DFT results

Ba4BiCl5 in Immm by MACE-MPA-0 (machine-learned potential) → Voigt–Reuss–Hill shear modulus 12.17 GPa, Young's modulus E in the Hill approximation 31.10 GPa, Poisson's ratio (Voigt–Reuss–Hill average) 0.278, polycrystalline longitudinal elastic wave velocity v_l 3.174 km/s, transverse elastic wave velocity in the polycrystal 1.759 km/s, Debye temperature Θ_D from the average sound velocity 171.3 K
AgCNS in R3m, No. 160 by hybrid DFT (HSE06) → calculated energy gap 3.4 eV [experimental value: AgCNS (C2/c): band gap = 3.4 eV (powder, nanostructure, diffuse reflectance)]